When Ir2AuZn3 (space group P4/mmm, #123) is calculated with GGA-PBEsol, the average volume per atom is 14.0 Å³/atom.

We ran r²SCAN on IrWO4 (space group I41md) and found that its average volume per atom is 11.2 Å³/atom.

When Cu2ZnIn2Se2S3 (space group Cm, #8) is calculated with GGA-PBEsol, the average volume per atom is 21.7 Å³/atom.

We ran r²SCAN on FeBi2HfO6 (space group P21/c, #14) and found that its average volume per atom is 13.1 Å³/atom.

We ran r²SCAN on Ca8Mg5Zn (space group Cmmm, #65) and found that its average volume per atom is 32.3 Å³/atom.

When Ca6Cu2PdAu3 (space group Cmmm, #65) is calculated with GGA-PBEsol, the average volume per atom is 22.0 Å³/atom.

When SrO3 (space group Aea2, #41) is calculated with GGA-PBEsol, the average volume per atom is 14.1 Å³/atom.

We ran EAM (force field) on Ag2Cu4Al (space group R3m, #160) and found that its average volume per atom is 14.4 Å³/atom.

When Cd2Hg3Se2S3 (space group Cm, #8) is calculated with GGA-PBEsol, the average volume per atom is 26.6 Å³/atom.

We ran PET-OMat-S (machine-learned potential) on magnesium telluride (space group Fm-3m, #225) and found that its average volume per atom is 26.6 Å³/atom. Experimentally, MgTe (P63mc) has a volume of 33.00 Å³/atom (diffraction).

When CrInSe3 (space group Cmc21, #36) is calculated with r2SCAN+rVV10, the average volume per atom is 23.8 Å³/atom.

When K6O2Se (space group P-31m, #162) is calculated with GGA-PBEsol, the average volume per atom is 31.3 Å³/atom.

When PdSe6I2 (space group P-1, #2) is calculated with r2SCAN+D3(BJ)-ATM, the average volume per atom is 29.2 Å³/atom.

When MgCd2CuO4 (space group Cmmm, #65) is calculated with GGA-PBEsol, the average volume per atom is 11.7 Å³/atom.

We ran r²SCAN on HfTi3Mn2 (space group P4/mmm, #123) and found that its average volume per atom is 15.3 Å³/atom.

We ran r²SCAN on Mn6Co5Ga (space group Cmmm) and found that its average volume per atom is 12.3 Å³/atom.

When SrCaGeS4 (space group Fdd2, #43) is calculated with HSE, the average volume per atom is 26.4 Å³/atom.

We ran SevenNet-l3i5 (machine-learned potential) on Be2Zn3SSe4 (space group I-4m2) and found that its average volume per atom is 20.4 Å³/atom.

We ran LDA on K2ScSbTe4 (space group P2/m, #10) and found that its average volume per atom is 32.0 Å³/atom.

We ran GGA-PBEsol on MoFe3Co (space group P1) and found that its average volume per atom is 11.7 Å³/atom.

When V2W (space group P63/mmc, #194) is calculated with r²SCAN, the average volume per atom is 14.1 Å³/atom.

When Ag2Cu3AuI8 (space group C2, #5) is calculated with SevenNet-l3i5 (machine-learned potential), the average volume per atom is 35.8 Å³/atom.

When Sr3AsSb (space group Pmmn, #59) is calculated with r²SCAN, the average volume per atom is 35.8 Å³/atom.

When Zr3Se4 (space group C2/m, #12) is calculated with GGA-PBEsol, the average volume per atom is 21.9 Å³/atom.

We ran r²SCAN on Y3Pd3Si2Ge (space group P-62m) and found that its average volume per atom is 18.8 Å³/atom.

We ran MS-PBEl on bismuth iron oxide (space group R-3c, #167) and found that its average volume per atom is 12.3 Å³/atom. Experiment gives BiFeO3 (R3c) a volume of 12.48 Å³/atom (diffraction).

We ran SevenNet-l3i5+D3(BJ) (machine-learned potential) on SnZnSe2 (space group P63mc, #186) and found that its average volume per atom is 27.5 Å³/atom.

When LaCuIn (space group P-62m, #189) is calculated with r²SCAN, the average volume per atom is 23.5 Å³/atom.

When Mg3Ag2Ga9 (space group C2/m) is calculated with r²SCAN, the average volume per atom is 18.0 Å³/atom.

We ran GGA-PBEsol on CsScCdBr6 (space group P312, #149) and found that its average volume per atom is 37.8 Å³/atom.

We ran PET-OMat-S (machine-learned potential) on La2Pd4InAl (space group P-3m1, #164) and found that its average volume per atom is 21.8 Å³/atom.

When Cu4MoSO10 (space group Cm, #8) is calculated with GGA-PBEsol, the average volume per atom is 12.6 Å³/atom.